Computed values

r2SCAN meta-GGA run on Ti3Mn (Immm, #71), at a pressure of 6 GPa finished: average volume per atom = 14.6 Å^3/atom
r2SCAN meta-GGA run on BaPtAs2 (P2/m, #10) finished: average volume per atom = 25.5 Å^3/atom
SevenNet-l3i5 (machine-learned potential) run on Zr2S (P-3m1, #164) finished: average volume per atom = 20.2 Å^3/atom
MACE-MPA-0 (machine-learned potential) run on ordered SnSe0.25Te0.75 (R-3m, #166) finished: average volume per atom = 31.3 Å^3/atom
rMS-RPBEl run on CuAuIn4 (P4/mmm) finished: average volume per atom = 22.3 Å^3/atom
MACE-MPA-0 (machine-learned potential) run on BeHgS2 (I-42d, #122) finished: average volume per atom = 19.4 Å^3/atom
r2SCAN meta-GGA run on Pd5In (Cmmm, #65) finished: average volume per atom = 15.6 Å^3/atom
HSE06 hybrid DFT run on InB3Sb4 (R3m, #160), at a pressure of 10 GPa finished: average volume per atom = 19.1 Å^3/atom
DFT (PBEsol) run on K2YBiSe2S2 (P2/m, #10) finished: average volume per atom = 27.5 Å^3/atom
r2SCAN meta-GGA run on Nb2Fe3Co (R-3m, #166) (remark: doubtful) finished: average volume per atom = 13.6 Å^3/atom
r2SCAN meta-GGA run on WNi3Mg2 (P4/mmm, #123) finished: average volume per atom = 13.4 Å^3/atom
r2SCAN meta-GGA run on Ba2HfOS3 (Immm, #71) finished: average volume per atom = 24.3 Å^3/atom
DFT (PBEsol) run on Ba3SrNb2O9 (P-3m1, #164), uniaxial strain ε = +1% along [11-20] finished: average volume per atom = 15.5 Å^3/atom [measured: unstrained Ba3SrNb2O9 (P63/mmc): volume 16.33 Å³/atom (diffraction)]
DFT (PBEsol) run on ordered Sr1.5Ca0.5Pt3Cu (R3m, #160) finished: average volume per atom = 18.6 Å^3/atom
DFT (PBEsol) run on La3SbBiAs (C2/c, #15), at a pressure of 0.5 GPa finished: average volume per atom = 32.1 Å^3/atom
r2SCANh run on ZnAl2ZrN4 (Pm, #6) finished: average volume per atom = 11.9 Å^3/atom
r2SCAN+rVV10 run on ordered Hf0.5Ti0.5Se1.25S0.75 (P1, #1) finished: average volume per atom = 22.7 Å^3/atom
DFT (PBEsol) run on ordered ScP0.25As0.25Sb0.5 (P2/m, #10) finished: average volume per atom = 21.5 Å^3/atom
DFT-LDA run on Ti3Mo3Ge2Si (P-62m, #189) finished: average volume per atom = 14.7 Å^3/atom
AM05 run on PtRh (P-6m2) finished: average volume per atom = 14.2 Å^3/atom
r2SCAN+rVV10 run on Mg2NiAl3 (P63/mmc, #194) finished: average volume per atom = 16.0 Å^3/atom
DFT (PBEsol) run on Hf2ZrTiO8 (Imm2) finished: average volume per atom = 11.9 Å^3/atom
r2SCAN meta-GGA run on Re3N (P-6m2, #187) finished: average volume per atom = 12.2 Å^3/atom
DFT (PBEsol) run on LiHfPdGa (F-43m, #216) finished: average volume per atom = 15.2 Å^3/atom